Calculated properties

With DFT-r2SCAN, we obtain for Nb$_{6}$Ga$_{4}$H (Pm) a V/N of 15.4 Å3/atom.
With DFT-r2SCAN, we obtain for Cr$_{3}$C$_{2}$ (Pnma) (without spin polarization) a shear modulus μ of 185 GPa and an E of 470 GPa. Experimentally, Cr3C2 (Pnma) has a shear modulus of 182 GPa (polycrystal, ultrasonic interferometry). Experimentally, Cr3C2 (orthorhombic, Pnma) has a Young's modulus of 380 GPa.
Calculations on CrSeI (P3m1) with DFT-HSE06 yield a calculated E$_{gap}$ of 0.98 eV.
With DFT-r2SCAN, we obtain for Ti2Nb3C (P-1) a V/N of 15.6 Å3/atom.
Calculations on Mg$_{3}$Fe$_{13}$V$_{8}$O$_{32}$ (C2/m) with r2SCANh yield a formation enthalpy of -2.29 eV/atom.
Calculations on Bi$_{2}$Fe$_{2}$O$_{5}$ (Pnma) with r2SCAN+U+rVV10 yield a formation enthalpy of -1.35 eV/atom.
With r2SCAN+rVV10, we obtain for AlCrGeSe$_{5}$ (P2/c) a formation enthalpy of -0.69 eV/atom.
Calculations on Ni$_{2}$FeF$_{7}$ (P4/mmm) with r2SCAN+U yield a V/N of 13.5 Å3/atom.
With DFT-HSE06, we obtain for HfTa2SiB2O12 (I41md) a formation enthalpy of -2.90 eV/atom.
Calculations on BaCo$_{2}$GeO$_{6}$ (P-1) (without spin polarization) with r2SCAN+U yield a V/N of 13.0 Å3/atom.
With r2SCAN+rVV10, we obtain for SiTeSe (C2/m) a calculated E$_{gap}$ of 1.00 eV.
With r2SCAN+U, we obtain for BaNi$_{2}$SiO$_{6}$ (P2$_{1}$/m) a density of 4.84 g/cm³ and a formation energy ΔE$_{cp}$ relative to the most competing phases of 53 meV/atom.